Calculated properties

At the r2SCAN level, Ga7P4As3 (R3m) shows an energy of formation of -0.48 eV per atom.
At the PET-OMat-S (machine-learned potential) level, CaPdSb (P6_3/mmc) shows an energy of formation of -0.86 eV per atom.
According to MACE-MPA-0 (machine-learned potential), V2Ni3Pd3 (Fmmm) has an energy of formation of -0.14 eV per atom.
At the rev-vdW-DF2 level, GeSnSeTe (P6_3mc) shows an energy of formation of -0.10 eV per atom.
According to AM05, Sc3Sb2Te (P-3m1) (remark: doubtful: it includes the strain energy of another functional's geometry) has an energy of formation of -1.04 eV per atom.
According to HSE06, In5AgCu (I4mm) has an energy of formation of 0.02 eV per atom.
At the LAK level, Sr2Zn3Al5 (P-4m2) (remark: doubtful: it includes the strain energy of another functional's geometry) shows an energy of formation of -0.26 eV per atom.
According to r2SCAN, Sb2O2Te (I4/mmm) has an energy of formation of -0.77 eV per atom.
At the PET-MAD-S 1.6 (machine-learned potential) level, K2NaZnF6 (I4/m) (remark: doubtful) shows an energy of formation of -2.68 eV per atom.
According to MACE-MPA-0 (machine-learned potential), Co4AgFe (Pmm2) has an energy of formation of 0.18 eV per atom.
According to r2SCAN+SOC, BaMgZn2 (R3m) has an energy of formation of -0.15 eV per atom.
According to r2SCAN, SrCuGe (P6_3/mmc) has an energy of formation of -0.47 eV per atom.
According to PBEsol, Ag2CuSn2 (C2/m) has an energy of formation of 0.07 eV per atom.
At the RPA@r2SCAN level, Ga2CS (P-4m2) shows an energy of formation of -0.31 eV per atom.
At the r2SCAN+D4 level, MgHg4Se2Te3 (R3m) (remark: doubtful: it includes the strain energy of another functional's geometry) shows an energy of formation of -0.36 eV per atom.
According to PBEsol, Ta5Nb3N6 (C2/m) has an energy of formation of -1.13 eV per atom.
According to PBEsol, Ca3Y (P4/mmm) has an energy of formation of 0.09 eV per atom.
At the HSE06 level, TaW2Pb (Ama2) (remark: doubtful: it includes the strain energy of another functional's geometry) shows an energy of formation of 0.54 eV per atom.
At the r2SCAN level, Hf4InGaC2 (R-3m) shows an energy of formation of -0.83 eV per atom.
According to optB88-vdW, CoPtNi2Ag4 (I4mm) (remark: doubtful: it includes the strain energy of another functional's geometry) has an energy of formation of 0.27 eV per atom.
According to rev-vdW-DF2, MoPt3S8 (C2/m) has an energy of formation of -0.47 eV per atom.
According to PET-OMat-S (machine-learned potential), TiTe2 (titanium ditelluride) (Pa-3) (remark: doubtful: it includes the strain energy of another functional's geometry) has an energy of formation of -0.41 eV per atom. When TiTe2 (P-3m1) is measured, the formation enthalpy is -50.9 kcal/mol.
At the WC level, Ni3In (I4/mmm) (remark: doubtful: it includes the strain energy of another functional's geometry) shows an energy of formation of -0.08 eV per atom. Measurements on Ni3In (P63/mmc) find a formation enthalpy of -46.93 kJ/mol (298.15 K, experimental value quoted from Schmid).
According to PBEsol, Co2AlCu (P4mm) has an energy of formation of -0.13 eV per atom.
According to HSE06, ScCr5 (C2/m) has an energy of formation of 1.17 eV per atom.
At the PET-OMAD-S (machine-learned potential) level, Al2B6P2Sb5As (Cm) shows an energy of formation of 0.28 eV per atom.
According to r2SCAN, ScMn2Sn2 (I4/mmm) (remark: not the ground state; doubtful) has an energy of formation of -0.17 eV per atom.
At the HSE06 level, Fe10CoPd (P-1) shows an energy of formation of -0.14 eV per atom.
According to vdW-DF-C09, SrCaZrVO6 (F-43m) (remark: doubtful: it includes the strain energy of another functional's geometry) has an energy of formation of -3.32 eV per atom.
At the PBEsol level, InGaSbAs (Pm) shows an energy of formation of -0.13 eV per atom.
According to PBEsol, ScCa2TaO6 (Fm-3m) has an energy of formation of -3.18 eV per atom.
At the r2SCAN level, Rh5Ni3 (Cmmm) shows an energy of formation of 0.04 eV per atom.